{"formula": "tetragonal AlZn₂AgS₄", "sg": "I4̄2m, no. 121", "xc": "TM", "harmonic mean of the directional hole effective masses [mₑ]": 0.649}
{"formula": "Ta5Cr", "sg": "C2/m", "case": "+2% uniaxial strain along [001]", "xc": "HSE06 hybrid DFT", "average DOS within approximately ±0.2 eV of the Fermi level [states/eV per atom]": 0.826, "E(ε) − E(0) [meV per atom]": 3.678, "tension-positive uniaxial stress [GPa]": 3.369}
{"formula": "Pb2Mg2STe2Se", "sg": "Amm2", "xc": "PET-OMat-S (machine-learned potential)", "average volume per atom [Å³ per atom]": 29.9}
{"formula": "Rh2AgGe", "sg": "P4/mmm", "xc": "DFT (PBEsol)", "average DOS within approximately ±0.2 eV of the Fermi level [states/eV per atom]": 0.653, "mean magnitude of the group velocity on the Fermi surface [10⁵ m/s]": 2.830, "arithmetic mean of the Voigt and Reuss shear moduli [GPa]": 48.03, "Hill-averaged Young's modulus [GPa]": 133.7, "elastic tensor component C11 [GPa]": 333.6, "elastic tensor component C12 [GPa]": 101.6}
{"formula": "rhombohedral SnNiF₆", "sg": "R3̄, no. 148", "case": "-3% axial strain along [0001] at fixed cross-section", "xc": "DFT (PBEsol)", "theoretical band gap [eV]": 1.31}
{"formula": "tetragonal SnInNi", "sg": "I4/mmm, no. 139", "xc": "r2SCAN meta-GGA", "lowest ω_opt(Γ) (< 0 if imaginary) [cm-1]": 65.18}
{"formula": "monoclinic Y₂Si₃N₆", "sg": "C2/m, no. 12", "xc": "r2SCAN meta-GGA", "electron effective mass [mₑ]": 0.83}
{"formula": "monoclinic Si₂C₃", "sg": "C2/m, no. 12", "xc": "WC", "remark": "doubtful: it includes the strain energy of another functional's geometry", "ΔE_f [eV per atom]": 0.60}
{"formula": "tetragonal ordered BaZn₀.₅Cd₀.₅", "sg": "P4/mmm, no. 123", "xc": "HSE06 hybrid DFT", "average DOS within approximately ±0.2 eV of the Fermi level [states/eV per atom]": 0.679, "mean magnitude of the group velocity on the Fermi surface [10⁵ m/s]": 6.258, "arithmetic mean of the Voigt and Reuss shear moduli [GPa]": 13.54, "Hill-averaged Young's modulus [GPa]": 33.09, "elastic tensor component C11 [GPa]": 40.22, "elastic tensor component C12 [GPa]": 6.04}
{"formula": "rhombohedral Zn₂MgSr", "sg": "R3̄m, no. 166", "xc": "HSE06 hybrid DFT", "remark": "without LO-TO splitting", "highest Γ-point phonon frequency [cm-1]": 270}
{"formula": "tetragonal tin diselenide (SnSe₂)", "sg": "I4̄2d, no. 122", "xc": "r2SCAN meta-GGA", "static ε_r": 10.0, "experiment": "SnSe2 (P-3m1): static permittivity = 10 (along c, infrared reflectivity)"}
{"formula": "LaCuSi3", "sg": "I4mm", "xc": "r2SCAN meta-GGA", "average volume per atom [Å³ per atom]": 17.8}
{"formula": "cubic GaRuBa₂O₆", "sg": "Fm3̄m, no. 225", "xc": "DFT-LDA", "remark": "not the ground state", "largest local magnetic moment (spin contribution) [μ_B]": 1.473}
{"formula": "rhombohedral Si₂Se₃", "sg": "R3̄m, no. 166", "xc": "DFT-LDA", "B_0 [GPa]": 41}
{"formula": "hexagonal Cu₂Li₃Zr₃", "sg": "P6̄2m, no. 189", "xc": "HSEsol", "theoretical band gap [eV]": 0.00}
{"formula": "tetragonal Ag₂MgBa₃", "sg": "P4/mmm, no. 123", "xc": "r2SCAN meta-GGA", "average volume per atom [Å³ per atom]": 36.5}
{"formula": "cubic InPdRuMg", "sg": "F4̄3m, no. 216", "xc": "r2SCAN meta-GGA", "average DOS within approximately ±0.2 eV of the Fermi level [states/eV per atom]": 0.398, "mean magnitude of the group velocity on the Fermi surface [10⁵ m/s]": 5.950}
{"formula": "hexagonal ZnLiLa₂Si₂", "sg": "P6̄m2, no. 187", "case": "cell parameters taken from La₂CuZnSi₂", "xc": "r2SCAN meta-GGA", "room-temperature resistivity [uOhm cm]": 142.6}
{"formula": "hexagonal AlTa₄C₂As", "sg": "P6̄m2, no. 187", "xc": "DFT (PBEsol)", "ΔE_f [eV per atom]": -0.60}
{"formula": "Ca2LaP2", "sg": "R-3m", "xc": "rVV10", "remark": "without LO-TO splitting", "highest Γ-point phonon frequency [cm-1]": 277}
{"formula": "tetragonal Pt₂YCa", "sg": "P4/mmm, no. 123", "case": "uniaxial [001] strain of -0.75%", "xc": "HSE06 hybrid DFT", "theoretical band gap [eV]": 0.00}
{"formula": "tetragonal Pt₂YBa", "sg": "P4/mmm, no. 123", "case": "cell parameters taken from CaYPt₂", "xc": "r2SCAN meta-GGA", "in-plane ρλ product [10⁻¹⁶ Ω m²]": 11.87, "ρλ product along [001] [10⁻¹⁶ Ω m²]": 24.88}
{"formula": "A15 V₃Ge", "case": "+2.4% shear, axes [001] and [110]", "xc": "HSEsol", "theoretical band gap [eV]": 0.00, "experiment": "unstrained V3Ge (Pm-3n): band gap = 0 eV (a metal, no gap)"}
{"formula": "orthorhombic Cu₃IrRh₂", "sg": "Amm2, no. 38", "xc": "HSE06 hybrid DFT", "theoretical band gap [eV]": 0.00}
{"formula": "cubic FeCo₂Si", "sg": "Fm3̄m, no. 225", "case": "+2.25% (001) biaxial strain, out-of-plane dimension fixed", "xc": "DFT (PBEsol)", "average DOS within approximately ±0.2 eV of the Fermi level [states/eV per atom]": 1.109, "mean magnitude of the group velocity on the Fermi surface [10⁵ m/s]": 2.223, "degree of spin polarisation around E_F [%]": -66.48, "largest local magnetic moment (spin contribution) [μ_B]": 2.798, "E(ε) − E(0) [meV per atom]": 15.90, "mean in-plane stress (negative in compression) [GPa]": 10.03, "experiment": "unstrained FeCo2Si (L2_1 full Heusler, Fm-3m): ordered moment = 2.6 μB (for Fe, 300 K, XMCD at L2)"}
{"formula": "hexagonal ScRbO₂", "sg": "P6₃/mmc, no. 194", "case": "at a pressure of 3 GPa", "xc": "r2SCAN meta-GGA", "theoretical band gap [eV]": 4.02}
{"formula": "monoclinic Al₂GaInP₄", "sg": "Cm, no. 8", "case": "-1.5% (001) biaxial strain", "xc": "r2SCAN meta-GGA", "static ε_r": 10.6}
{"formula": "hexagonal ZnRbP", "sg": "P6₃/mmc, no. 194", "xc": "WC", "ΔE_f [eV per atom]": -0.43}
{"formula": "orthorhombic Cu₂SrO₃", "sg": "Pmmn, no. 59", "case": "uniaxial [001] strain of -1%", "xc": "DFT (PBEsol)", "longest Sr–X distance (X = first-shell neighbor) [angstrom]": 2.612, "average transverse strain [%]": 0.089}
{"formula": "alpha-potassium borohydride", "sg": "F4̄3m, no. 216", "xc": "WC", "theoretical band gap [eV]": 5.99}
{"formula": "tetragonal AgAcOSe", "sg": "P4/nmm, no. 129", "case": "+0.5% (110) biaxial strain", "xc": "r2SCAN meta-GGA", "average volume per atom [Å³ per atom]": 21.5}
{"formula": "orthorhombic Fe₂YLaGe₂Si₄", "sg": "Amm2, no. 38", "case": "cell parameters taken from LaYRu₂Ge₂Si₄", "xc": "GAM", "average DOS within approximately ±0.2 eV of the Fermi level [states/eV per atom]": 0.467}